DFT results

1. PbSrHf₂O₆ [P4/mmm, tetragonal], at 12 GPa: GW (G0W0 from PBE) calculated smallest direct gap 4.355 eV
2. MoWS2Se2 [P-6m2], +1.5% biaxial strain in the (0001) plane: GFN1-xTB (tight binding) calculated smallest direct gap 1.206 eV; vs measured: MoWS2Se2 (alloy, P63/mmc): optical gap 1.74 eV (nanostructure, UV-Vis absorbance)
3. CaMgAsBr [Pmm2, orthorhombic], on the lattice of CaMgAsI: GGA-PBE calculated smallest direct gap 1.198 eV
4. Cs₂PbCdCl₆ [P4/mmm, tetragonal]: HSE06@PBE calculated smallest direct gap 3.035 eV
5. wurtzite BeTe, +1.5% biaxial strain in the (0001) plane: GGA-PBE calculated smallest direct gap 2.560 eV; vs measured: unstrained BeTe (F-43m): smallest direct gap 4.1 eV (298 K)
6. In₆Se₇ [P2₁/m, monoclinic], +1.6% biaxial strain in the (001) plane: r²SCANh (remark: doubtful) calculated smallest direct gap 0.768 eV; vs measured: unstrained In6Se7 (P21/m): smallest direct gap 0.81 eV (20 K, microthermoreflectance)
7. Tl₃AsS₃ [R3m, rhombohedral], +6.75% shear strain between [0001] and [11-20]: B3LYP calculated smallest direct gap 1.845 eV
8. 21R-SiC [R3m], +1.6% biaxial strain in the (0001) plane: GGA-PBEsol calculated smallest direct gap 2.809 eV; vs measured: unstrained SiC (cubic, F-43m): smallest direct gap 6.0 eV (300 K)